{"formula": "AlBN2", "sg": "Pmn2_1", "xc": "HSE06", "theoretical VBM–CBM gap [eV]": 5.7}
{"formula": "intermetallic Ru2CoAl3", "sg": "Cmmm", "xc": "HSE06", "Debye temperature ΘD from the average sound velocity [K]": 603.8}
{"formula": "corundum-type divanadium trioxide", "sg": "R-3c", "case": "(10-10) plane strained biaxially by -1.2%", "xc": "PBEsol", "remark": "doubtful", "atomic volume [Å^3/atom]": 9, "measured": "unstrained V2O3 (R-3c): volume = 9.91 Å³/atom (diffraction)"}
{"formula": "La2SrIn", "sg": "P4/mmm", "xc": "HISS+SOC", "remark": "without LO-TO splitting", "highest phonon wavenumber at q = 0 (without LO–TO splitting) [cm^-1]": 111}
{"formula": "CsO (caesium peroxide)", "sg": "Cmce", "xc": "r²SCAN+D3(BJ)-ATM", "formation energy from the elements [eV per atom]": -1.2, "measured": "Cs2O2 (Immm): formation enthalpy = -497.87 kJ/mol, or -1.29 eV/atom (298.15 K)"}
{"formula": "LiLu2RuO6 (lithium lutetium ruthenium oxide)", "sg": "P2_1/c", "case": "at the lattice parameters of LiLa2RuO6", "xc": "HISS", "theoretical VBM–CBM gap [eV]": 3.4}
{"formula": "K3SH", "sg": "Pm-3m", "xc": "PBEsol", "static dielectric constant": 27}
{"formula": "intermetallic LaTi2Ni", "sg": "P4/mmm", "xc": "BEEF-vdW", "remark": "doubtful", "average electron speed at the Fermi level [10⁵ m/s]": 2.060}
{"formula": "Cu2HgSiSTe2Se", "sg": "Cm", "xc": "PET-OMat-S (machine-learned potential)", "aggregate shear-wave velocity VS [km/s]": 1.827, "Debye temperature ΘD from the average sound velocity [K]": 208.0}
{"formula": "intermetallic ZrRuRhGa", "sg": "F-43m", "xc": "LDA", "softest optical mode frequency at q = 0 (negative if unstable) [cm^-1]": 184.2}
{"formula": "FrCsTiCl6 (francium cesium titanium chloride)", "sg": "F-43m", "xc": "r²SCAN+D3(BJ)", "formation energy from the elements [eV per atom]": -2.2}
{"formula": "In3Al2GaSb6 (indium aluminum gallium antimonide)", "sg": "P31m", "xc": "PBEsol", "polycrystalline shear modulus in the Voigt-Reuss-Hill approximation [GPa]": 24.05, "aggregate Young's modulus Y (VRH) [GPa]": 61.66, "max. Γ phonon freq. (computed cell) [cm^-1]": 297.8, "enthalpy of mixing ΔH_mix from the P3m1 end members InGaSb2 and InAlSb2 [meV atom⁻¹]": 1.419, "Poisson's ratio (Hill)": 0.282, "Vickers hardness HV from an empirical formula [GPa]": 3.632}
{"formula": "CaBi2O4 (calcium bismuth oxide)", "sg": "R-3m", "case": "at the lattice parameters of SrBi2O4", "xc": "r²SCAN+rVV10", "remark": "without LO-TO splitting", "highest phonon wavenumber at q = 0 (without LO–TO splitting) [cm^-1]": 695}
{"formula": "intermetallic Mo2W7", "sg": "P-3m1", "xc": "r2SCAN", "phonon-limited basal-plane resistivity at room temperature [μΩ·cm]": 6.201, "c-axis electron-phonon resistivity at room temperature [μΩ·cm]": 5.774, "λep": 0.287, "electronic mean free path ℓ at room temperature [nm]": 16.10}
{"formula": "stannite copper cadmium tin selenide", "sg": "I-42m", "case": "uniaxially strained by +4.5% along [001], zero transverse strain", "xc": "HSE06", "theoretical smallest valence-to-conduction band gap at the same k-point [eV]": 0.635, "energy relative to the unstrained structure [meV atom⁻¹]": 11.64, "uniaxial stress (+ tensile, − compressive) [GPa]": 3.162, "measured": "unstrained Cu2CdSnSe4 (tetragonal, I-42m): band gap = 0.96 eV"}
{"formula": "Nb3V2Ge (niobium vanadium germanide)", "sg": "Cmmm", "xc": "OFR2", "remark": "doubtful: it includes the strain energy of another functional's geometry", "formation energy from the elements [eV per atom]": -0.1}
{"formula": "intermetallic IrPt", "sg": "I4_1/amd", "xc": "r2SCAN", "phonon-limited basal-plane resistivity at room temperature [μΩ·cm]": 6.641, "c-axis electron-phonon resistivity at room temperature [μΩ·cm]": 13.76, "λep": 0.362, "electronic mean free path ℓ at room temperature [nm]": 7.971}
{"formula": "In2Al5As6Sb", "sg": "R3m", "case": "(0001) plane strained biaxially by -0.75%", "xc": "r2SCAN", "energy relative to the unstrained structure [meV atom⁻¹]": 1.304, "direction-averaged in-plane stress σip (positive for tension) [GPa]": -1.114}
{"formula": "SiCl4 (silicon(IV) chloride)", "sg": "I-42m", "xc": "r²SCAN+D3(BJ)", "remark": "without LO-TO splitting", "highest phonon wavenumber at q = 0 (without LO–TO splitting) [cm^-1]": 593}
{"formula": "Na4GaI5 (sodium gallium iodide)", "sg": "I4/m", "xc": "MACE-MPA-0 (machine-learned potential)", "softest optical mode frequency at q = 0 (negative if unstable) [cm^-1]": 36.34}
{"formula": "delta-gallium sesquioxide", "xc": "PBEsol", "formation energy from the elements [eV per atom]": -1.9, "measured": "Ga2O3 (C2/m): formation enthalpy = -1080 kJ/mol (298 K)"}
{"formula": "intermetallic La2Ru3Fe", "sg": "R-3m", "xc": "PBEsol", "formation energy from the elements [eV per atom]": -0.1}
{"formula": "LaYCu2O4 (lanthanum yttrium copper oxide)", "sg": "P-3m1", "xc": "PBEsol", "bulk modulus K [GPa]": 117}
{"formula": "BaAgSeF", "sg": "P4/nmm", "case": "+3% uniaxial strain along [100], other dimensions held", "xc": "M06-SX", "theoretical smallest valence-to-conduction band gap at the same k-point [eV]": 2.237}
{"formula": "TiWGeSi3", "sg": "P4mm", "xc": "HSE06", "atomic volume [Å^3/atom]": 14}
{"formula": "Zr2N2Te", "sg": "P63/mmc", "case": "+1% biaxial strain in the (0001) plane", "xc": "r²SCAN+rVV10", "average DOS within approximately ±0.2 eV of the Fermi level [states/eV per atom]": 0.078, "energy relative to the unstrained structure [meV atom⁻¹]": 3.004, "direction-averaged in-plane stress σip (positive for tension) [GPa]": 2.818}
{"formula": "CdMg4Se4Te", "sg": "Imm2", "xc": "PBEsol", "atomic volume [Å^3/atom]": 28}
{"formula": "intermetallic TaRuAl", "sg": "I4mm", "xc": "PBEsol", "bulk modulus K [GPa]": 203}
{"formula": "SiCN2", "sg": "Pmn21", "xc": "DD-r²SCANH", "theoretical VBM–CBM gap [eV]": 3.4}
{"formula": "KAuS (potassium gold sulfide)", "sg": "Cmcm", "xc": "PET-OMAD-S (machine-learned potential)", "bulk modulus K [GPa]": 15}
{"formula": "HfNbS2Te2", "sg": "P3m1", "xc": "PET-MAD-S 1.6 (machine-learned potential)", "remark": "doubtful: it includes the strain energy of another functional's geometry", "formation energy from the elements [eV per atom]": -1.1}
{"formula": "intermetallic Rh3IrAl4", "sg": "P4/mmm", "xc": "MACE-MPA-0 (machine-learned potential)", "atomic volume [Å^3/atom]": 14}